Task: estimate the PBEsol result for a Sb<sub>Sn</sub> center in berndtite (SnS<sub>2</sub>) in P-3m1 (1 out of 9) (remark: doubtful: it includes the strain energy of another functional's geometry).
Answer: energy of substitution 1.0 eV

Q: What does PET-MAD-S 1.6 (machine-learned potential) give for Zr<sub>3</sub>CN<sub>2</sub> in I4/mmm?
A: The bulk elastic modulus is 213 GPa.

Task: estimate the PBEsol result for a Mo<sub>Ta</sub> center in barium tantalum oxide (Ba<sub>4</sub>Ta<sub>2</sub>O<sub>9</sub>) in P6<sub>3</sub>/m (1 out of 4).
Answer: energy of substitution 3.7 eV

Q: What does PBEsol give for the (001) face of Ti<sub>3</sub>CN<sub>2</sub> in Immm (4.5 Å slab)?
A: The average nearest-neighbor distance is 2.065 angstrom, the film thickness t from the outermost nuclear positions is 2.943 angstrom and the min. internuclear distance is 2.032 angstrom.

Task: estimate the r2SCAN result for an Al<sub>Ge</sub> center in ordered Sn<sub>0.5</sub>Ge<sub>0.5</sub>S<sub>2</sub> in I4<sub>1</sub>/a (1 out of 10) (remark: doubtful: it includes the strain energy of another functional's geometry).
Answer: energy of substitution -1.2 eV

Task: estimate the PBE result for TaNb2N3 in P-6m2.
Answer: electronic density of states near the Fermi level (within about 0.4 eV) 0.106 states/eV per atom

Task: estimate the PBEsol result for a V<sub>S</sub><sup>0</sup> center in TeSO<sub>6</sub> in R-3 (32-atom cell, μ<sub>i</sub> = μ<sub>i</sub>(pure element)).
Answer: defect formation enthalpy ΔH<sub>f</sub> 10.7 eV

Q: What does PBE give for ordered MgSn<sub>0.5</sub>Si<sub>0.5</sub>P<sub>2</sub> in I-4?
A: The directionally averaged hole effective mass (harmonic mean) is 0.381 mₑ, the Hill shear modulus is 30.47 GPa, the VRH Young's modulus is 78.88 GPa, the ω<sub>max</sub>(Γ) of the simulation cell is 445.7 cm⁻¹, the mixing energy relative to MgSiP<sub>2</sub> and MgSnP<sub>2</sub> in the I-42d structure is 4.472 meV/atom and the Poisson's ratio (Voigt–Reuss–Hill average) is 0.295.

Task: estimate the r2SCAN+rVV10 result for a sheet of Pt2SSe3 in Pm (1 layer) (remark: doubtful).
Answer: ionization potential (IP) 5.9 eV

Task: estimate the LDA result for BN in P-6m2.
Answer: volume 9 A^3/atom
In experiments on BN (F-43m), the volume is 5.91 Å³/atom (diffraction).

Q: What does r2SCAN give for ordered Hf<sub>1.5</sub>Ti<sub>0.5</sub>AlC in P3m1?
A: The electronic density of states near the Fermi level (within about 0.4 eV) is 0.310 states/eV per atom.

Q: What does PBEsol give for a Cd<sub>Ga</sub> center in ordered Ga<sub>0.5</sub>Al<sub>1.5</sub>O<sub>3</sub> in R3 (1 out of 4)?
A: The unit-cell edge length a is 4.872 angstrom, the unit cell dimension c is 13.20 angstrom, the average distance from the dopant site to its 6 nearest neighbors is 2.189 angstrom and the lattice volume change on a per-atom basis is 2.259 %.

Q: What does rev-vdW-DF2 give for SnZnSSe in R3m?
A: The unit-cell edge length a is 3.892 angstrom and the unit cell dimension c is 23.87 angstrom.

Q: What does PBEsol give for MoP2 in C2/m?
A: The unit-cell edge length a is 8.448 angstrom, the unit cell dimension b is 3.128 angstrom, the unit cell dimension c is 7.452 angstrom, the ρ is 6.102 g/cm3, the average nearest-neighbor distance is 2.383 angstrom and the conventional unit cell angle β is 119.2 deg.
Measurements on MoP2 (C2/m) find c = 7.472 Å (X-ray diffraction, on the paper's own axes).

Q: What does LDA give for a sheet of platinum telluride (PtTe) in R-3m (2-layer slab)?
A: The cleavage energy is 0.7 J/m^2.

Task: estimate the r2SCAN result for Ba3Ti2O7 in Fmm2.
Answer: theoretical max. energy gap near E<sub>F</sub> 2.612 eV and theoretical energy gap between occupied and unoccupied states 2.612 eV

Task: estimate the PBE result for hexagonal YPdAl in P-62m.
Answer: volume 20 A^3/atom

Task: estimate the PBEsol result for CsTiICl<sub>2</sub> in P4/mmm.
Answer: electronic density of states near the Fermi level (within about 0.4 eV) 0.619 states/eV per atom, spin polarization around the Fermi energy 98.15 % and maximum site-projected spin moment 1.365 Bohr magnetons

Task: estimate the r2SCAN result for the (001) surface of TaW2 in Fmmm (20.4 Å film).
Answer: E<sub>vac</sub> − E<sub>F</sub> 4.9 eV

Q: What does r2SCAN+D3(BJ) give for zinc-blende HgSe in F-43m?
A: The Hill shear modulus is 12.38 GPa, the VRH Young's modulus is 34.42 GPa, the c<sub>11</sub> is 60.43 GPa, the c<sub>12</sub> is 47.98 GPa, the c<sub>44</sub> is 19.56 GPa and the Poisson's ratio (Voigt–Reuss–Hill average) is 0.390.
Experimentally, it has a shear modulus of 14.8 GPa (isotropic average of measured elastic constants), a C11 of 69 GPa (0 K, 10 MHz ultrasonic pulse-echo), a C12 of 46.4 GPa (ultrasonic), a C44 of 22 GPa (single crystal, 298 K) and a Poisson's ratio of 0.361 (isotropic average of measured elastic constants).

Task: estimate the PBEsol result for Cu3Au-type MnPt<sub>3</sub>.
Answer: ΔE<sub>f</sub> -0.3 eV atom⁻¹

Q: What does PET-OMat-S (machine-learned potential) give for LiMnAsO<sub>4</sub> in I-4 (remark: without LO-TO splitting)?
A: The maximum zone-center phonon frequency (no LO-TO splitting) is 761 cm⁻¹.

Task: estimate the PBEsol+D3(BJ) result for a Se<sub>P</sub> center in magnesium phosphide (Mg<sub>3</sub>P<sub>2</sub>) in Pn-3m (Se doping level: 6.25%) (remark: doubtful).
Answer: net spin magnetization integrated over the cell 0.039 Bohr magnetons and maximum site-projected spin moment 0.002 Bohr magnetons

Q: What does PBEsol give for a V<sub>N</sub><sup>0</sup> center in ordered Ga<sub>1.5</sub>Al<sub>0.5</sub>NAs in Cmm2 (32 atoms per supercell)?
A: The average nearest-neighbor outward relaxation at the defect site is 0.008 angstrom and the displacement d<sub>max</sub> of the most displaced host atom is 0.454 angstrom.

Q: What does HSE06@PBE give for the (100) face of monoclinic AlGaO<sub>3</sub> (5.2 Å slab)?
A: The theoretical smallest valence-to-conduction band gap at the same k-point is 4.030 eV.
In experiments on AlGaO3 (alloy, R-3c), the band gap is 6.45 eV (film, XPS energy-loss onset).

Task: estimate the SCAN result for a neutral N interstitial in rock-salt YS in Fm-3m (32-atom cell).
Answer: electronic density of states near the Fermi level (within about 0.4 eV) 0.395 states/eV per atom

Task: estimate the PBEsol result for the Tl-Ag compound TlAg<sub>3</sub> in Fm-3m.
Answer: ρ 11.80 g/cm3, average nearest-neighbor distance 2.890 angstrom, unit-cell edge length a 6.673 angstrom, Tl–neighbour distance averaged over the 8 closest atoms 2.890 angstrom and Ag–neighbour distance averaged over the 8 closest atoms 2.890 angstrom

Q: What does rev-vdW-DF2 give for the (110) face of cubic GaAs (16.1 Å slab)?
A: The electron affinity is 4.3 eV.
Measurements on it find an electron affinity of 4.07 eV (single crystal, (110) face, photoelectric threshold minus gap).

Task: estimate the PBE+D4 result for the (001) surface of AuGa in Pnma (6.5 Å film).
Answer: E<sub>vac</sub> − E<sub>F</sub> 4.0 eV

Q: What does PBEsol+D3(BJ) give for Li6CdCl8 in Fm-3m?
A: The Hill shear modulus is 24.70 GPa, the VRH Young's modulus is 60.26 GPa, the c<sub>11</sub> is 71.90 GPa, the c<sub>12</sub> is 17.84 GPa, the c<sub>44</sub> is 23.25 GPa and the ω<sub>max</sub>(Γ) of the simulation cell is 435.3 cm⁻¹.

Q: What does BLYP give for Ni4AgCuSnSb in I-4m2?
A: The electronic density of states near the Fermi level (within about 0.4 eV) is 0.522 states/eV per atom.

Task: estimate the PBE result for HfV2TiO8 in Pmmm.
Answer: net magnetization 0.2 μB per atom